C (space group Fd-3m) by DFT (PBEsol) -> computed band gap 4.02 eV; vs measured: band gap 5.3 eV (diamond, 298 K)
YScInN3 (space group Pmmm) by WC -> computed band gap 0.75 eV
orthorhombic iron tetraboride (010), 7.9 Å film by DFT (PBEsol) -> computed band gap 0.00 eV; vs measured: bulk FeB4 (Pnnm): band gap 0 eV (a metal, no gap)
ordered Sn0.25Ge0.25Si0.5O2 (space group C2, no. 5) by DFT (PBEsol) -> computed band gap 2.97 eV
Al2GaP3 (100) (space group Imm2, no. 44), 3.9 Å film by BLYP+D3(BJ) -> computed band gap 2.25 eV
InAl5Se4S2, two-dimensional structure by SCAN -> computed band gap 2.25 eV
Ta5Hf3C5 (space group Cm, no. 8) by DFT (PBEsol) -> computed band gap 0.00 eV
rock-salt tin selenide (110) (space group Fm-3m, no. 225), 6.3 Å film by LAK -> computed band gap 0.00 eV; vs measured: bulk SnSe (Pnma): band gap 0.86 eV (300 K, indirect)
TlSe-type thallium indium diselenide by RPBE -> computed band gap 0.87 eV; vs measured: band gap 1.2 eV (indirect)
ordered MgSi0.5Ge0.5O3 (space group R3, no. 146) by GW (G₀W₀@PBE) -> computed band gap 6.88 eV
SnLi2N2 (10-11) (space group P-3m1, no. 164), 5.0 Å film by HSE06@PBE -> computed band gap 2.12 eV
W3GeSi5 (010) (space group Cm, no. 8), 4.6 Å film by DFT (PBEsol) -> computed band gap 0.00 eV
WSSe (space group Cm, no. 8), two-dimensional structure, 2 layers by vdW-DF-cx -> computed band gap 1.09 eV; vs measured: WSSe (P3m1): optical gap 1.84 eV (film, 1 layer, photoluminescence band centre)
Mg6SiSnGe (space group Imm2) by MS2 -> computed band gap 0.23 eV
ordered Si0.125Ge0.875 (space group Cm, no. 8) by DFT (PBEsol) -> computed band gap 0.00 eV
LuYPCl (space group R3m), (11-20) surface, 5.9 Å film by DFT (PBEsol) -> computed band gap 0.00 eV
SiCO4 (space group C2221), (110) surface, 4.4 Å film by DFT (PBEsol) -> computed band gap 6.29 eV
ordered GeSe0.5S1.5 (space group P1, no. 1) by DFT-LDA -> computed band gap 1.80 eV
MoReSe4 (space group Pmma), sheet, 1 layer by DFT (PBE) -> computed band gap 0.00 eV
PbFCl-type SrFBr by HSE06@PBE -> computed band gap 6.41 eV
ZrHfSiN4 (space group I212121, no. 24) by AM05 -> computed band gap 1.36 eV
scandium oxide (space group R-3c, no. 167) by WC -> computed band gap 4.13 eV; vs measured: Sc2O3 (Ia-3): band gap 5.7 eV
GeCSi2O8 (space group C2, no. 5) by HSE06@PBE -> computed band gap 6.48 eV
ordered PdSi0.25Ge0.75 (space group Pm, no. 6) by DFT (PBEsol) -> computed band gap 0.00 eV